At the PET-OMat-S (machine-learned potential) level, Ba3 Hf2 O7 in I4/mmm (+0.75% isotropic strain within the (100) plane) shows a V/N of 16 Å³/atom.

In experiments on ZrO2 (P21/c) at ambient pressure, the volume is 11.70 Å³/atom (diffraction). According to rigid-ion Morse (force field), rutile-type ZrO2 in P42/mnm (at 4 GPa) has a V/N of 13 Å³/atom.

At the AM05 level, Ca1 I1 N1 Sr1 in P$\bar{3}$m1 (-1% isotropic strain within the (0001) plane) shows a V/N of 24 Å³/atom.

According to r²SCAN, Au2 Bi1 Cl6 Li1 in R$\bar{3}$ has a V/N of 24 Å³/atom.